We ran HSE06 on Mg2Pb3S3Se2 (space group Cm) and found that its computed widest gap near the Fermi level is 1.029 eV and its computed gap between filled and empty levels is 1.029 eV.
When the neutral point defect V_S in rhombohedral SrTlSCl (space group R3m, no. 160) (28-atom host supercell) is calculated with HSE06, the computed widest gap near the Fermi level is 2.016 eV and the computed gap between filled and empty levels is 1.333 eV.
We ran DD-RSH-CAM on a neutral W-on-Mo antisite in WMoSSe3 (space group P21/m) (24-atom cell) and found that its computed widest gap near the Fermi level is 1.488 eV and its computed gap between filled and empty levels is 1.488 eV.
When the point defect I_Br in rhombohedral Sr2CuO2Br (space group R-3m, no. 166) (site fraction 1/4) is calculated with r2SCAN+D3(BJ)-ATM, the computed widest gap near the Fermi level is 2.796 eV and the computed gap between filled and empty levels is 2.796 eV.
When the neutral point defect V_Sn in cubic Ba4PbSn3O12 (space group Im-3m, no. 229) (40-atom host supercell) is calculated with MS0, the computed widest gap near the Fermi level is 1.860 eV and the computed gap between filled and empty levels is 0.000 eV.
When the point defect Se_Ag (site 1 of 2) in orthorhombic silver thiophosphate (space group Pmn21, no. 31) (site fraction 1/12) is calculated with LDA, the computed widest gap near the Fermi level is 1.028 eV and the computed gap between filled and empty levels is 0.062 eV. Experimentally, undoped Ag3PS4 (Pmn21) has an optical gap of 2.43 eV (at room temperature, by diffuse reflectance).
When PbCdSTe (space group Pmm2) is calculated with HSE06, the computed widest gap near the Fermi level is 0.346 eV and the computed gap between filled and empty levels is 0.346 eV.
We ran HSE06 on the point defect Na_Ge in ilmenite-type zinc metagermanate (site fraction 1/8) (remark: doubtful) and found that its computed widest gap near the Fermi level is 1.981 eV.
When the point defect B_Ga (next to 1 P and 3 Sb) in monoclinic Ga4Al2P3Sb3 (space group Pm, no. 6) (site fraction 1/8) is calculated with HSE06, the computed widest gap near the Fermi level is 0.669 eV and the computed gap between filled and empty levels is 0.669 eV.
When the point defect P_Se (site 1 of 3) in trigonal Sn2PtS3Se3 (space group P3m1, no. 156) (site fraction 1/12) is calculated with HSE06+D3(BJ) (remark: doubtful), the computed widest gap near the Fermi level is 0.600 eV.
When Zn at the B position in RaB2PbO6 (space group R-3, No. 148) (substitution level 1/8) is calculated with HSE06, the computed widest gap near the Fermi level is 1.980 eV, the computed gap between filled and empty levels is 0.747 eV, the net spin moment of the cell is 1 μB and the largest spin moment on one atom is 0.241 μB.
We ran r²SCAN on the neutral point defect V_Pb in trigonal BaPb2S3 (space group P-3m1, no. 164) (24-atom host supercell) and found that its computed widest gap near the Fermi level is 1.369 eV and its computed gap between filled and empty levels is 0.325 eV.
When the neutral point defect V_Cs in orthorhombic cesium tetrabromogallate (space group Pnma, no. 62) (24-atom host supercell) is calculated with r²SCAN, the computed widest gap near the Fermi level is 3.782 eV and the computed gap between filled and empty levels is 0.000 eV.
We ran DD-RSH-CAM on 2H delafossite copper aluminum oxide and found that its computed widest gap near the Fermi level is 4.410 eV and its computed gap between filled and empty levels is 4.410 eV.
We ran DD-RSH-CAM on the point defect P_N (site 2 of 3) in monoclinic YWN3 (space group Pm, no. 6) (site fraction 1/21) and found that its computed widest gap near the Fermi level is 1.724 eV and its computed gap between filled and empty levels is 1.724 eV.
When a neutral Se vacancy (site 2 of 5) in Ga8Se5S3 (space group P3m1) (48-atom cell) is calculated with HSE06+D3(BJ), the computed widest gap near the Fermi level is 1.119 eV and the computed gap between filled and empty levels is 1.119 eV.
When the point defect P_Ga in InGaO3 II (dopant: P, 25%) is calculated with HSE06 (remark: doubtful), the computed widest gap near the Fermi level is 0.575 eV. Experiment gives undoped InGaO3 (β-Ga2O3 type, C2/m) a band gap of 3.3 eV (approximate).
We ran PBE0 on the point defect Bi_Sc in zircon scandium vanadate (site fraction 1/6) and found that its computed widest gap near the Fermi level is 4.103 eV and its computed gap between filled and empty levels is 4.103 eV. Experimentally, undoped ScVO4 (I41/amd) has an optical gap of 3.49 eV (77 K, lowest band of the luminescence excitation spectrum).
When Zn substituting for Cu in CuF3 (space group P6322) (1 in 6) is calculated with HSE06, the computed widest gap near the Fermi level is 2.312 eV, the computed gap between filled and empty levels is 0.000 eV, the net spin moment of the cell is 1 μB and the largest spin moment on one atom is 1.287 μB.
We ran r²SCAN on Sr2CoZnO2Se2 (space group Cm) and found that its computed widest gap near the Fermi level is 1.325 eV and its computed gap between filled and empty levels is 1.325 eV.
We ran HSE06 on orthorhombic TlCuHfS3 (space group Cmcm, no. 63) and found that its computed widest gap near the Fermi level is 1.750 eV and its computed gap between filled and empty levels is 1.750 eV.
When the point defect Ge_Mo (site 2 of 2) in monoclinic Zn3Mo2O9 (space group P21/m, no. 11) (site fraction 1/4) is calculated with HSE06, the computed widest gap near the Fermi level is 3.083 eV, the computed gap between filled and empty levels is 0.539 eV, the net spin moment of the cell is 2 μB and the largest spin moment on one atom is 0.707 μB.
We ran B1WC on the neutral point defect Si_Ge in tetragonal Zn2GeSiN4 (space group I-42m, no. 121) (40-atom host supercell) and found that its computed widest gap near the Fermi level is 3.214 eV and its computed gap between filled and empty levels is 3.214 eV.
When the neutral point defect V_Au in rhombohedral Sr4AuN2I (space group R-3m, no. 166) (32-atom host supercell) is calculated with HSE06, the computed widest gap near the Fermi level is 1.008 eV, the net spin moment of the cell is 1 μB and the largest spin moment on one atom is 0.042 μB.
When monoclinic Al6PAs4Sb (space group Pm, no. 6) is calculated with HSE06, the computed widest gap near the Fermi level is 1.499 eV and the computed gap between filled and empty levels is 1.499 eV.
When BaHAt (space group P4/nmm) is calculated with HSE06, the computed widest gap near the Fermi level is 3.549 eV and the computed gap between filled and empty levels is 3.549 eV.
When monoclinic Hg2Mo2O7 (space group P2/c, no. 13) is calculated with r2SCANh, the computed widest gap near the Fermi level is 3.257 eV and the computed gap between filled and empty levels is 3.257 eV.
When cubic Cd6SnO8 (space group Fm-3m, no. 225) is calculated with MS0, the computed widest gap near the Fermi level is 0.333 eV and the computed gap between filled and empty levels is 0.333 eV.
When monoclinic Ga2Al5GeSb8 (space group C2, no. 5) (far configuration) is calculated with HSE06, the computed widest gap near the Fermi level is 0.339 eV and the computed gap between filled and empty levels is 0.000 eV.
We ran HSE06 on monoclinic YSc4AlN6 (space group Cm, no. 8) and found that its computed widest gap near the Fermi level is 1.229 eV and its computed gap between filled and empty levels is 1.229 eV.
We ran GW (G0W0 from PBEsol) on Na2SrSnI6 (space group R3) and found that its computed widest gap near the Fermi level is 4.261 eV and its computed gap between filled and empty levels is 4.261 eV.
We ran vdW-DF-cx on the point defect Sr_Y in hexagonal YH3O3 (site fraction 1/4) (remark: doubtful: the moment doesn't fit the electron count, so bands are partly filled on this k-mesh) and found that its computed widest gap near the Fermi level is 3.951 eV and its computed gap between filled and empty levels is 0.000 eV.